We ran MACE-MPA-0+D3(BJ) (machine-learned potential) on a neutral missing Ge atom (4-fold site) in ordered Ge2Sn0.5Si0.5N4 [No. 160] (28-atom cell, from the pure elements) and found that its energy of formation is 6.61 eV.

We ran optB88-vdW on a Br-for-Te substitution in ordered ZnS0.5Te0.5 [No. 160] (1 in 7) and found that its calculated largest eigenvalue gap in the neighborhood of the Fermi level is 0.616 eV and its calculated E_LUMO − E_HOMO is 0.000 eV. Experiment gives undoped ZnS0.5Te0.5 (alloy) a band gap of 2.36 eV.

When Sn substituting for Sb in Cu3SbSe4 [I-42m] (1 in 4) is calculated with GGA-PBEsol, the substitution energy E_sub is -0.90 eV.

When T′-phase La2CuO4 is calculated with GGA-PBEsol, the length of lattice vector a is 3.962 Å, the cell parameter along the c axis is 12.49 Å, the crystal density is 6.867 g cm⁻³, the average nearest-neighbor distance ⟨dNN⟩ is 2.194 Å and the shortest interatomic distance d_min is 1.981 Å. When it is measured, a = 3.814, c = 13.15 Å (tetragonal, tetragonal approximation of orthorhombic structure). When La2CuO4 (Cmce) is measured, the density is 7.03 g/cm³ (single crystal, annealed in N2).

When N substituting for C in Sr2Sc2CAs2 [P-6m2] (1 in 4) is calculated with r²SCAN, the substitution energy E_sub is -2.66 eV.

We ran PET-OMat-S (machine-learned potential) on a neutral Ti antisite on the Nb site in TiNbMoSi6 [No. 3] (36-atom cell, from the pure elements) and found that its energy of formation is -0.08 eV.

When ordered Hf0.5Zr0.5GeO4 [No. 119] is calculated with GGA-PBE, the electron band mass is 0.49 m0.

When a PdNiGe2(100) slab [No. 31] (5.3 Å film) is calculated with GGA-PBEsol, the electron work function is 4.47 eV.

When the (11-20) surface of ScInAlN3 [P3m1] (7.8 Å film) is calculated with PET-MAD-S 1.6 (machine-learned potential), the E_surf is 2.41 J/m².

When an In3P2As(11-20) slab [No. 156] (6.3 Å film) is calculated with HSE06@PBE, the calculated min. direct gap is 1.443 eV.

When ZnSiN2 [R-3m] is calculated with GGA-PBE, the length of lattice vector a is 2.847 Å, the cell parameter along the c axis is 15.05 Å, the crystal density is 5.727 g cm⁻³, the average nearest-neighbor distance ⟨dNN⟩ is 2.005 Å and the shortest interatomic distance d_min is 1.933 Å.

When ordered Cd0.25Mg0.25Hg0.5S0.25Te0.75 [No. 6] is calculated with MACE-MPA-0 (machine-learned potential), the ΔHf is -0.45 eV/atom.

We ran GGA-PBEsol on a (001) film of Pt2Ni3Cu (about 12 Å thick ({101} on the underlying tetragonal axes), with Co for the outermost Ni) and found that its calculated Eg is 0.00 eV.

When a rutile GeO2(001) slab (7.3 Å film) is calculated with rSCAN (remark: doubtful: it includes the strain energy of another functional's geometry), the E_surf is 2.59 J/m².

We ran HSE06@PBE on an alpha-cristobalite SiO2(001) slab (5.3 Å film) and found that its electron affinity (EA) is 4.11 eV. When SiO2 (phase not stated) is measured, the electron affinity is 0.9 eV.

When ordered In0.4Ga0.6As0.8Sb0.2 [No. 160] is calculated with r²SCAN, the length of lattice vector a is 4.202 Å and the cell parameter along the c axis is 51.53 Å.

When the (110) surface of CuSn4 [Ccce] (5.7 Å film) is calculated with GGA-PBEsol (remark: doubtful: it includes the strain energy of another functional's geometry), the E_surf is 0.57 J/m².

We ran GGA-PBEsol on the (001) surface of α-Sn [Fd-3m] (4.9 Å film, hydrogen-capped) and found that its calculated Eg is 1.67 eV. Measurements on bulk Sn (α, Fd-3m) find a band gap of 0.0 eV (0 K).

We ran GGA-PBE on a neutral missing S atom in zinc-blende CdS [No. 216] (32-atom cell) and found that its calculated largest eigenvalue gap in the neighborhood of the Fermi level is 1.593 eV and its calculated E_LUMO − E_HOMO is 1.593 eV. As measured, undoped CdS (sphalerite, F-43m) has a band gap of 2.42 eV (298 K).

We ran PBE+D3 on an alpha-Ga2O3(0001) slab (4.5 Å film) (remark: doubtful: it includes the strain energy of another functional's geometry) and found that its E_surf is 1.37 J/m².

We ran GGA-PBEsol on a neutral missing Li atom (site 1 of 2) in βII-Li3VO4 (32-atom cell) and found that its total magnetic moment per cell is 0.998 Bohr magnetons and its maximum local spin moment is 0.152 Bohr magnetons.

When a 2D slab of 3R-MoS2 (1 layer) is calculated with HSE06@PBE, the ionization energy is 6.11 eV. Experimentally, MoS2 (2H monolayer, P63/mmc) has an ionisation energy of 6.02 eV (monolayer, UPS).

We ran PET-OMAD-S (machine-learned potential) on a Hf6C5(110) slab [No. 12] (4.7 Å film) and found that its E_surf is 2.67 J/m².

We ran PBE+D3(BJ) on a P-for-Se substitution (next to 3 W) in ordered W0.5Mo0.5SeTe [No. 44] (12.5% P) and found that its calculated largest eigenvalue gap in the neighborhood of the Fermi level is 0.232 eV and its calculated E_LUMO − E_HOMO is 0.000 eV.

When HfZr2N3 [No. 164] is calculated with PET-OMAD-S (machine-learned potential), the single-crystal elastic constant C44 is 187.0 GPa and the Voigt-Reuss-Hill Poisson ratio ν_VRH is 0.263.

When a neutral Sr vacancy in Sr2GaSbO6 [P4/mbm] (40-atom cell) is calculated with r²SCAN, the maximum local spin moment is 0.257 Bohr magnetons.

We ran r²SCAN on a Nb3Te4(0001) slab [No. 176] (3.7 Å film) and found that its electron work function is 4.33 eV.

We ran GGA-PBEsol on the (100) surface of ZrOSe [P4/nmm] (7.3 Å film) and found that its electron affinity (EA) is 3.94 eV.

When VW2N3 [No. 38] is calculated with GGA-PBE, the density of states N(E) averaged over approximately EF ± 0.4 eV is 0.507 states/eV per atom.

We ran GGA-PBE on a neutral missing N atom (site 1 of 2) in beta-Si3N4 [No. 176] (28-atom cell) and found that its mean outward NN displacement Δr around the defect is -0.080 Å and its maximum atomic displacement in the host lattice is 0.082 Å.

When YLuO3 [R3c] is calculated with MACE-MPA-0+D3(BJ) (machine-learned potential), the ΔHf is -3.84 eV/atom.

We ran AM05 on K2RuMoO6 [No. 123] and found that its density of states N(E) averaged over approximately EF ± 0.4 eV is 0.346 states/eV per atom.